Simulation summary

Compound	Symmetry	Functional	Volume [Å³ per atom]	lab value
cubic AlAs	-	PBE	23.6	volume 22.67 Å³/atom (diffraction)
NaLi3V4O12	C2	PBE	13.8	-